DFT results

With DFT (PBEsol), we obtain for Cu$_2$Si (R$\bar{3}$m) an elastic constant C$_{33}$ of 248.9 GPa, an elastic constant C$_{44}$ of 34.63 GPa, an isotropically averaged Drude plasma energy of 7.242 eV, an unscreened plasma energy in the basal plane of 7.527 eV, an intraband plasma frequency ω$_p$ (E ∥ c) of 6.635 eV and a directionally averaged resistivity–mean free path product of 9.369 10⁻¹⁶ Ω m².

Calculations on HgCs$_2$Se$_2$ (I4/mmm) with evGW@r²SCAN yield a computed lowest direct bandgap of 4.141 eV. In experiments on HgCs2Se2 (Pbam), the optical gap is 3.0 eV (at an unstated temperature, by diffuse reflectance, on a powder).

Calculations on ScSb2Se2S2Br (C2/m) (-1% uniaxial strain along [010]) with SevenNet-0+D3(BJ) (machine-learned potential) yield a lowest zone-center optical phonon frequency (negative if imaginary) of 39.43 cm⁻¹.

Calculations on Rh$_2$TiSi (Fmmm) with r2SCAN meta-GGA yield a V/N of 13.6 A^3/atom.

Calculations on Ga$_2$As$_2$STe$_5$ (R3m) with r²SCAN+rVV10 yield a V/N of 26.2 A^3/atom.

With r²SCAN+D3(BJ), we obtain for VS$_2$ (vanadium disulfide) (R$\bar{3}$m) (+0.8% biaxial strain in the (0001) plane) a strain along the (0001) plane normal of 0.491 %.

Calculations on Pt$_3$HfS$_8$ (P$\bar{3}$m1) (+1.5% biaxial strain in the (0001) plane) with rVV10 yield an energy difference ΔE with respect to the unstrained lattice of 5.229 meV/atom and a direction-averaged in-plane stress σ$_{ip}$ (positive for tension) of 2.764 GPa.

Calculations on Rh$_3$CoO$_8$ (R$\bar{3}$m) with HSE06+D3(BJ) yield a computed electronic band gap of 0.00 eV.